First-principles data

| crystal | space group | system | functional | cell volume per atom [A^3/atom] | experiment |
|---|---|---|---|---|---|
| Ga4AlAs2Sb3 | Imm2 | -2% biaxial strain in the (100) plane | GGA-PBEsol | 25.5 | - |
| Ag7Ni2Sn2Sb | P-3m1, #164 | P = 12 GPa | GGA-PBEsol | 15.7 | - |
| HfO2 | P42/nmc | +1.6% uniaxial strain along [110] | PET-OMat-S (machine-learned potential) | 11.4 | unstrained HfO2 (P21/c): volume 11.53 Å³/atom (diffraction) |
| RbAgHgSe2 | I-4m2, #119 | - | GGA-PBEsol | 26.4 | - |